{"formula": "YScFe₄", "sg": "F4̄3m, no. 216", "xc": "r²SCAN", "net magnetic moment μ [μB per atom]": 1.19}
{"formula": "TbFe6Ge4", "sg": "R-3m", "xc": "r²SCAN", "remark": "4f moments left out", "net magnetic moment μ [μB per atom]": 0.00}
{"formula": "Ca3LaIr", "sg": "Cmcm", "xc": "r²SCAN", "ΔH_f [eV per atom]": -0.30}
{"formula": "RuOs₂Al₂Ge₃", "sg": "P4̄n2, no. 118", "case": "temperature: 300", "xc": "r²SCAN", "LTC in the direction of easiest heat flow at 300 K from the phonon Boltzmann equation at the r2SCAN level [W/(m K)]": 1.55, "κ_L (avg., isotopically pure, 300 K, r2SCAN-BTE) [W/(m K)]": 1.33, "proportion of heat-carrying phonon scattering due to four-phonon interactions in an r2SCAN BTE calculation at 300 K [%]": 20.6, "thermal-conductivity-weighted median phonon mean free path at 300 K from r2SCAN BTE calculations [nm]": 11.1, "lattice thermal conductivity along the a axis at 300 K from the Boltzmann transport equation with r2SCAN [W/(m K)]": 1.55, "r2SCAN lattice thermal conductivity κ_L in the b direction at 300 K from the phonon Boltzmann equation [W/(m K)]": 1.55}
{"formula": "GeSbTe₃", "sg": "Pc, no. 7", "xc": "r²SCAN's bands fitted to HSE06's (with spin-orbit coupling)", "HSE06 band gap of the underlying bands, including spin–orbit coupling [eV]": 1.57}
{"formula": "Y5PtAu4Ga30", "sg": "P4/m", "xc": "r²SCAN", "ΔH_f [eV per atom]": -0.38}
{"formula": "K₂NaAlH₂F₄", "sg": "I4/mmm, no. 139", "xc": "r²SCAN+rVV10", "computed bandgap energy [eV]": 6.49}
{"formula": "Al₃Se₄", "sg": "R3̄m, no. 166", "xc": "r²SCAN+rVV10", "average volume per atom [Å3/atom]": 21.1}
{"formula": "Cu₂MgSiSeS₃", "sg": "Cm, no. 8", "xc": "self-consistent phonons (a learned potential corrected by r²SCAN, on DFT's structure as the potential relaxed it when warm)", "minimum T with no imaginary phonon modes (SCPH + r²SCAN-corrected MLIP) [K]": 0.0, "degree of anharmonicity σ at 300 K from SCPH with a machine-learned potential corrected to r2SCAN, neglecting zero-point vibrations": 0.26, "lowest cell-doubling ω_static (SCPH, 300 K, r2SCAN-corrected MLP) [cm-1]": 51, "lowest static optical phonon frequency at Γ (SCPH, r²SCAN-corrected potential, 300 K) [cm-1]": 74, "lowest optical phonon frequency at q = 0 in the static limit, if the mode is polar, at 300 K from SCPH with a machine-learned potential corrected to r2SCAN [cm-1]": 74, "lowest static mode wavenumber in the superlattice at 300 K from SCPH using an r2SCAN-corrected machine-learned force field [cm-1]": 43}
{"formula": "La₅Sn₃O", "sg": "P6₃/mcm, no. 193", "xc": "r²SCAN+rVV10", "net magnetic moment μ [μB per atom]": 0.00}
{"formula": "MnP-type NiSi", "xc": "r²SCAN", "average volume per atom [Å3/atom]": 11.9, "expt.": "volume = 12.15 Å³/atom (diffraction)"}
{"formula": "KCaBi", "sg": "Pbca, no. 61", "case": "temperature: 300", "xc": "Boltzmann equation in PET-MAD, on a structure that the potential relaxed and DFT didn't", "κ_C/(κ_P + κ_C) at 300 K (phonon BTE, ML potential) [%]": 15.00, "Γ_4ph/Γ_total of heat-carrying modes (300 K, BTE, ML potential) [%]": 7.0, "Λ at κ_cum/κ_L = 0.5 (MLP-based phonon BTE, 300 K) [nm]": 20.5, "BTE-calculated a-axis lattice thermal conductivity κ_L at T = 300 K using a machine learning potential (MLP) [W/(m K)]": 1.17, "lattice contribution to the thermal conductivity along b at 300 K (Boltzmann transport, ML interatomic potential) [W/(m K)]": 1.10, "κ_L,c(300 K) from MLIP + phonon BTE [W/(m K)]": 1.04}
{"formula": "Tl₃AsS₄", "sg": "I4̄3m, no. 217", "xc": "DD-r²SCANH with spin-orbit coupling", "offset of the lowest direct gap above the band gap computed with DD-r²SCANH [eV]": 0.01}
{"formula": "Cs₆Cd₆Te₁₁", "sg": "P1, no. 1", "case": "gap: HSE06, wavelength: 589, thickness: 500", "xc": "an independent-particle absorption spectrum (r²SCAN+rVV10, shifted to HSE06's gap)", "computed absorption onset relative to the band gap [eV]": 0.29, "RI at 589 nm": 2.59, "birefringence Δn at 589 nm": 0.255}
{"formula": "DyScSe₃", "sg": "Pnma, no. 62", "xc": "HSE", "remark": "4f levels left out", "computed bandgap energy [eV]": 2.11}
{"formula": "CuMgPd₂O₄", "sg": "F222, no. 22", "case": "temperature: 300", "xc": "Boltzmann equation in PET-OMat, on a structure that the potential relaxed and DFT didn't", "mean lattice thermal conductivity κ_L at 300 K (BTE, machine learning potential) [W/(m K)]": 29.37, "κ_L along the highest-κ_L direction (BTE, MLIP, 300 K) [W/(m K)]": 31.34, "lattice contribution to the thermal conductivity at 300 K, minimized over direction (Boltzmann equation, ML interatomic potential) [W/(m K)]": 27.80, "κ_ph anisotropy ratio (max/min, 300 K, MLFF + BTE)": 1.13, "MLIP-BTE average κ_lat at 300 K with no isotope scattering [W/(m K)]": 30.66, "mean ratio of phonon linewidth to phonon frequency at 300 K from the Boltzmann equation with MLIP force constants [%]": 0.90}